DFT results

formula & symmetry & system & theory & remark & result & observed \\
\hline
Pt₃S₄Se₂ & P-3m1 & +3% biaxial strain in the (0001) plane, other dimensions held & rVV10 & doubtful & energy difference ΔE with respect to the unstrained lattice 24.39 meV/atom & - \\
pyrite-type PtP₂ & Pa-3 & +3% biaxial strain in the (001) plane, other dimensions held & DFT-r2SCAN & - & energy difference ΔE with respect to the unstrained lattice 40.22 meV/atom; mean biaxial stress (tension positive) 12.83 GPa & - \\
monoclinic RbTaO3 & C2/m & +1.2% uniaxial strain along [010] & DFT-PBEsol & - & theoretical band gap 3.51 eV & - \\
rock-salt AgCl & Fm-3m & - & DFT (LDA) & without LO-TO splitting & highest-frequency Γ mode without LO–TO splitting 131 cm^-1 & highest zone-centre phonon = 119 cm⁻¹ (25 K, far-infrared reflection) \\
Zr4CN3 & Pm-3m & -1.2% biaxial strain in the (001) plane & DFT-PBEsol & - & calculated density 7.378 g/cm³; mean nearest-neighbor separation 2.263 Å; shortest C–neighbor distance in the first coordination shell 2.263 Å; largest C–ligand distance in the first coordination shell 2.301 Å; (001) out-of-plane strain 0.446 % & - \\
SnZnSSe & P-6m2 & - & rev-vdW-DF2 & - & conduction-band effective mass 0.22 m₀ & - \\
ZrMoC2 & P4/mmm & +1.5% biaxial strain in the (001) plane & DFT-r2SCAN & - & (001) out-of-plane strain -0.549 % & - \\
ordered WS₁.₅Se₀.₅ & - & sheet, +3% uniaxial strain along a shortest lattice vector, other dimensions held & HSE06@PBE & - & theoretical minimum vertical band gap 2.289 eV & - \\
LaSb2FeO6 & R3 & - & DFT-PBEsol & doubtful & c 14.25 Å & - \\
In2Ga2P3As & Pmm2 & - & DFT-PBEsol & - & a 4.033 Å; b 8.040 Å; c 5.745 Å; calculated density 4.787 g/cm³; mean nearest-neighbor separation 2.431 Å & - \\
ordered Rb₀.₅K₀.₅AlCl₄ & Cmmm & - & HSE06+D3(BJ) & - & theoretical band gap 5.10 eV & - \\
NaLaMn₂O₆ & P4/mmm & +1.6% uniaxial strain along [110], other dimensions held & DFT-PBEsol & not the ground state & largest atomic spin magnetic moment 2.644 Bohr magnetons; energy difference ΔE with respect to the unstrained lattice 2.497 meV/atom; σ (uniaxial, tension positive) 5.043 GPa & - \\